GGA-PBEsol predicts that KTiSe2 [R3m] (-4.5% biaxial strain in the (0001) plane, other dimensions held) has an average DOS within approximately ±0.2 eV of the Fermi level of 0.592 states/eV per atom, a mean magnitude of the group velocity on the Fermi surface of 3.227 10⁵ m/s, a highest spin magnetic moment among all atomic sites of 0.000 Bohr magnetons, a strain-induced change in total energy of 28.65 meV/atom and an average in-plane stress (σxx + σyy)/2 (tensile > 0) of -5.037 GPa.
r²SCAN gives ZrSi2N4 [Pm, #6] (under uniaxial strain of -3.6% in the [010] direction, other dimensions fixed) (remark: doubtful: the k-points may have missed a band edge, or a crossing of bands) a CBM effective mass of 1.06 m0.
rSCAN predicts that Cd2P2O7 [C2/m] (at 3 GPa) has a theoretical E_gap of 3.62 eV.
PET-OMat-S (machine-learned potential) predicts that Ga4PAs3 [Amm2] (-1.5% biaxial strain in the (001) plane) has a lowest zone-centre optic mode frequency (negative when imaginary) of 50.68 cm^-1.
PET-MAD-S 1.6 (machine-learned potential) predicts that TiGa2O5 [C2/c, #15] (+1.6% [010] uniaxial strain) has a strain-induced change in total energy of 1.973 meV/atom and a uniaxial normal stress (compression negative) of 3.973 GPa.
optB88-vdW gives ReMoS2Se2 [P3m1, #156] a ΔEf of -0.57 eV/atom.
GGA-PBE gives Bi2LaBa3 [Immm, #71] a mean atomic volume of 42.8 Å^3/atom.
optB88-vdW predicts that rocksalt NbC [Fm-3m, #225] has an elastic constant C44 of 163.8 GPa, a νH of 0.226, a longitudinal wave velocity of the polycrystalline aggregate of 8.574 km/s, an aggregate shear-wave velocity VS of 5.102 km/s and a θD^el of 746.2 K. In the lab, it shows a C44 of 150 GPa (rock salt, single crystal), a Poisson's ratio of 0.22 (298 K) and a Debye temperature of 637 K (NaCl type, 298 K, diffraction, X-ray Debye-Waller factors).
SevenNet-l3i5 (machine-learned potential) gives TiZrCa2O6 [I4/m, #87] a ΔEf of -3.15 eV/atom.
GGA-PBEsol predicts that Ti2Zr3Hf3O16 [C2, #5] (remark: doubtful) has a CBM effective mass of 4.75 m0.
PW91 predicts that SnSe [P63/mmc, #194] has a mean magnitude of the group velocity on the Fermi surface of 5.832 10⁵ m/s.
SevenNet-l3i5 (machine-learned potential) gives HfAl2PbO6 [P-3m1, #164] (remark: without LO-TO splitting) a highest Γ-point phonon frequency of 831 cm^-1.
MACE-MPA-0 (machine-learned potential) gives Al2NP [R3m, #160] (biaxially strained by +3% in the (0001) plane) a mean atomic volume of 15.9 Å^3/atom.
DFT-LDA predicts that ZrTi3O8 [C2/m] (+2% biaxial strain in the (001) plane) has a longest Zr bond length in the first coordination shell of 2.078 angstrom and a relative change in the (001) interplanar spacing of -2.540 %.
GGA-PBEsol predicts that RuBiFe2O6 [R3] (remark: doubtful) has a ΔEf of -1.12 eV/atom.
GGA-PBEsol gives SnGeSiN4 [Pm] (-3.6% biaxial strain in the (100) plane) an a of 8.242 angstrom, a unit-cell edge length b of 3.005 angstrom, a length of lattice vector c of 7.846 angstrom, a mass density of 5.279 g/cm3, an average nearest-neighbor distance ⟨dNN⟩ of 1.799 angstrom and a shortest Si nearest-neighbour distance of 1.702 angstrom.
SevenNet-0 (machine-learned potential) gives BiSi3 [Im-3m, #229] (biaxially strained by +1% in the (001) plane) a mean atomic volume of 21.2 Å^3/atom.
GGA-PBEsol gives Ti2AlCuO6 [R3, #146] (biaxially strained by -1.2% in the (0001) plane) a theoretical direct band gap of 1.069 eV.
optB88-vdW predicts that half-Heusler SnPdHf has a mean atomic volume of 21.7 Å^3/atom. When it is measured, the volume is 20.83 Å³/atom (diffraction).
PET-OMat-S (machine-learned potential) gives MnTiSr2O6 [P4/mmm, #123] (remark: not the ground state) a bulk elastic modulus of 146 GPa.
GGA-PBE gives Hf3ZrO8 [P1] (+1.5% biaxial strain in the (001) plane) a mean atomic volume of 11.6 Å^3/atom.
GGA-PBEsol gives HfSnO4 [P21/c] a d_min(Sn–any atom) of 2.056 angstrom.
SevenNet-0+D3(BJ) (machine-learned potential) predicts that CdKSb [P4/nmm, #129] (+0.75% [110] uniaxial strain) has a lowest zone-centre optic mode frequency (negative when imaginary) of 33.55 cm^-1.
EAM (force field) gives Ag [Fm-3m] a longitudinal wave velocity of the polycrystalline aggregate of 3.706 km/s, an aggregate shear-wave velocity VS of 1.688 km/s and a θD^el of 219.8 K. In the lab, it shows a longitudinal speed of sound of 3640 m/s (fcc, 293 K), a transverse speed of sound of 1590 m/s (from measured elastic properties) and a Debye temperature of 212 K (fcc, at T near the Debye temperature, x-ray diffraction).